Compound, Space group, Functional, Theoretical Eg (direct) [eV], measured
portlandite CaH2O2, -, LDA, 4.103, -
trigonal ZnBAsO5, No. 152, HSE06, 3.807, -
monoclinic TeO2, No. 5, r2SCANh, 3.848, "TeO2 (alpha-TeO2 (paratellurite), P41212): smallest direct gap = 3.79 eV (powder, diffuse reflectance spectroscopy)"
cubic MgNbFeAl, No. 216, HSE06, 1.652, -